First-principles data

## KLuO8W2 (No. 15)
PBE0 results
calculated min. direct gap: 5.95 eV

## NiSc (No. 221)
RPBE results
V/N: 16.4 Å³/atom
expt.: volume = 15.94 Å³/atom (diffraction)

## I2Mn (No. 164)
MS2 results
lattice parameter a: 4.120 Å
cell length c: 7.212 Å
expt.: a = 4.168, c = 6.834 Å (hexagonal)

## AgTi2 (No. 139)
r2SCAN results
enthalpy of formation: -0.05 eV/atom
expt.: formation enthalpy = -6.901 kJ/mol (powder, direct synthesis calorimetry)

## 1T-ZrS2 (P-3m1)
RPBE results
remark: it relaxed far from the starting structure; the highest of several in any direction
zone-centre longitudinal optic mode frequency: 327 cm-1

## rock-salt BaS (No. 225)
PBE0 results
calculated electronic band gap: 3.82 eV
expt.: band gap = 3.8 eV (rock salt, indirect)

## K3CdB5O10 (P21/c)
LAK results
lattice parameter a: 7.527 Å
cell parameter along the b axis: 18.764 Å
cell length c: 8.402 Å
unit cell parameter beta: 120.58 °

## hcp Zn
optB86b-vdW results
lattice parameter a: 2.609 Å
cell length c: 5.026 Å
expt.: a = 2.665, c = 4.947 Å (hcp)

## A-type Ce2O3
PBE results
enthalpy of formation: -3.27 eV/atom
expt.: formation enthalpy = -435 kcal/mol (298 K, combustion calorimetry)

## Ca3Cr2O12Si3 (No. 230)
BEEF-vdW results
single-crystal elastic constant C33: 270 GPa
single-crystal elastic constant C44: 77.2 GPa
single-crystal elastic constant C66: 77.2 GPa
expt.: C44 = 84 GPa (uvarovite, garnet, single crystal, 298 K)

## CsCl-type CsBr (Pm-3m)
revPBE+D3 results
zone-center transverse-optic mode frequency ω_TO: 61.3 cm-1
expt.: zone-centre TO phonon = 73 cm⁻¹ (CsCl type, infrared reflectivity oscillator fit)

## PS4Tl3 (No. 62)
rVV10 results
lattice parameter a: 8.880 Å
cell parameter along the b axis: 10.888 Å
cell length c: 9.100 Å
expt.: a = 8.733, b = 10.849, c = 8.959 Å (diffraction, on the paper's own axes)

## skutterudite RhSb3
HSEsol results
calculated min. direct gap: 0.27 eV

## ceria (CeO2) (No. 225)
B3LYP results
enthalpy of formation: -3.62 eV/atom
expt.: formation enthalpy = -1088.7 kJ/mol, or -3.7612 eV/atom (cerianite, 298.15 K)

## monoclinic BLiO2
PET-OMat (a learned potential that was trained on PBE), at its own relaxed structure and not DFT's results
enthalpy of formation: -2.40 eV/atom
expt.: formation enthalpy = -1019.2 kJ/mol (298.15 K)

## chalcopyrite GaLiTe2, after r2SCAN+rVV10 structural relaxation
an optimally tuned hybrid with spin-orbit coupling results
calculated min. direct gap: 2.85 eV
expt.: band gap = 2.31 eV (chalcopyrite)

## AlCV2 MAX phase (No. 194)
PET-OMat, Reuss's bound at 300 K, on a structure that the potential relaxed and DFT didn't results
bulk modulus: 154 GPa
expt.: bulk modulus = 201 GPa (MAX phase)

## LiBaB9O15 (R-3c)
SCAN results
V/N: 11.4 Å³/atom
expt.: volume = 11.43 Å³/atom (diffraction)

## Al (Fm-3m)
optB86b-vdW results
V/N: 16.4 Å³/atom
expt.: volume = 16.41 Å³/atom (diffraction)

## RbBO2 (R-3c)
vdW-DF2 results
lattice parameter a: 13.388 Å
cell length c: 7.811 Å
expt.: a = 13.21, c = 7.78 Å

## rhombohedral BiI3 (No. 148)
HSE06+D3 results
V/N: 40.2 Å³/atom
expt.: volume = 42.23 Å³/atom (diffraction)

## Ge2Os (No. 12)
r2SCAN results
cohesive energy: 5.32 eV/atom

## hexagonal P4O10 (R3c)
PBE+D3 results
enthalpy of formation: -1.93 eV/atom
expt.: formation enthalpy = -713.2 kcal/mol (hexagonal (H form), 298 K)

## MoB-type BW
r²SCAN+rVV10 results
single-crystal elastic constant C33: 631 GPa
single-crystal elastic constant C44: 247 GPa
single-crystal elastic constant C66: 276 GPa